With r2SCAN, we obtain for Cs2Li2TiTe4 in C222 a mean atomic volume of 37.3 Å3/atom. Calculations on L21 NbFe2Al (biaxially strained by -1% in the (110) plane) with r2SCAN (remark: without LO-TO splitting) yield a maximum zone-center phonon frequency (no LO-TO splitting) of 362 cm-1. Calculations on lead niobium oxide (Pb2Nb2O7) in C2/m with PBEsol yield a hole conductivity effective mass (directional harmonic mean) of 0.872 m0. Calculations on ScPO4 in Cmmm with HSEsol yield a calculated band-gap energy of 2.92 eV. Measurements on ScPO4 (I41/amd) find a band gap of 7.2 eV. Calculations on nickel tin antimonide (Ni6SnSb) in P-6m2 with vdW-DF2 (remark: without LO-TO splitting) yield a maximum zone-center phonon frequency (no LO-TO splitting) of 213 cm-1. With r2SCAN+D3(BJ), we obtain for 1T-HfSe2 in P-3m1 (uniaxially strained by +0.5% along [0001]) a mean atomic volume of 25.2 Å3/atom. Calculations on Mg5SSe4 in I4/mmm with evGW@r2SCAN yield a calculated band-gap energy of 3.49 eV. With MACE-MPA-0 (machine-learned potential), we obtain for hafnium tantalum niobium carbide (Hf2TaNbC4) in Pmm2 a minimum optical phonon frequency ω_min at the Γ point (imaginary modes negative) of 111.5 cm-1. Calculations on MgZn3Ge4As8 in P1 with r2SCAN yield an electron effective mass m* of 0.06 m0. With HSE06, we obtain for the Be-Os-Pb compound BeOsPb in I4mm a mean atomic volume of 15.7 Å3/atom. With r2SCAN+D3(BJ), we obtain for titanium molybdenum sulfide (TiMoS4) in R3m (-2.4% axial strain along [1-100] at fixed cross-section) a minimum optical phonon frequency ω_min at the Γ point (imaginary modes negative) of 34.57 cm-1. With HSE06, we obtain for In3AlP2As2 in Amm2 a mean atomic volume of 25.6 Å3/atom.